Computed values

Formula; Symmetry; Case; Functional; Remark; Result; measured
In2O3; No. 12; uniaxial [001] strain of -0.5%; PBEsol; -; "longest distance from In to its first shell of neighbours 2.299 Å; mean transverse strain 0.187 %"; -
AuCuSn2; No. 164; uniaxial [0001] strain of +2.4%; AM05+SOC; -; "density of states within about 0.2 eV of the Fermi level 0.325 states/eV per atom; mean Fermi velocity 11.13 10⁵ m/s"; -
rock-salt InTe; -; at p = 2 GPa; LDA; -; "density of states within about 0.2 eV of the Fermi level 0.418 states/eV per atom; mean Fermi velocity 11.03 10⁵ m/s"; -
TaNb2VO10; Pm; -0.5% uniaxial strain along [100]; PBEsol; -; volume 13.3 Å³/atom; -
V2CSi; No. 166; -; PET-MAD-S 1.6 (machine-learned potential); -; formation energy -0.53 eV/atom; -
AlB3N4; No. 44; at p = 1.5 GPa; GLLB-SC; doubtful; hole mass (harmonic mean over directions) 1.270 m_e; -
ScGe2SbTe5; No. 156; +1% (10-10) biaxial strain; rev-vdW-DF2; -; "lattice constant c 17.22 Å; density 5.934 g/cm³; mean distance to the nearest neighbour 2.927 Å; shortest distance from Sb to its first shell of neighbours 2.969 Å; longest distance from Sb to its first shell of neighbours 3.277 Å; strain normal to the (10-10) plane -0.641 %"; -
ordered SnS0.5Se1.5; No. 10; +3.6% (001) biaxial strain; PBE+D3(BJ); -; volume 25.4 Å³/atom; -
FeAlO3; No. 155; at p = 2 GPa; PET-OMat-S (machine-learned potential); -; volume 9.5 Å³/atom; FeAlO3 (Pna21) at ambient pressure: volume = 9.85 Å³/atom (298 K, diffraction)
orthorhombic FeB4; -; +3% (010) biaxial strain; PET-OMAD-S (machine-learned potential); -; volume 7.4 Å³/atom; unstrained FeB4 (Pnnm): volume = 7.28 Å³/atom (diffraction)
ordered Hf0.5Zr0.25Ti0.25O2; No. 160; -; PBE; -; electron effective mass 2.69 m_e; -
α-GaAsO4; P3121; -; PBEsol; doubtful: it includes the strain energy of another functional's geometry; formation energy -1.33 eV/atom; formation enthalpy = -240.6 kcal/mol (298 K)
TlGaP2; No. 160; -; MACE-MPA-0 (machine-learned potential); without LO-TO splitting; highest zone-center phonon 340 cm-1; -
Ti2InCN2; No. 8; uniaxial [100] strain of +2%; PBE; -; "lattice constant a 14.06 Å; lattice constant b 3.116 Å; lattice constant c 6.305 Å; density 6.201 g/cm³; mean distance to the nearest neighbour 2.149 Å; shortest distance from C to its first shell of neighbours 2.063 Å"; -
ordered Ge0.25Si0.75; No. 31; +1.5% (001) biaxial strain; Tersoff (force field); -; "energy relative to the unstrained cell 4.078 meV/atom; mean in-plane stress, positive in tension 2.089 GPa"; -
KLaGeO4; No. 129; -; r2SCAN; -; "density 5.468 g/cm³; mean distance to the nearest neighbour 2.111 Å; lattice constant a 3.668 Å; lattice constant c 14.21 Å; mean distance from the Ge site to its 5 nearest neighbours 1.879 Å"; -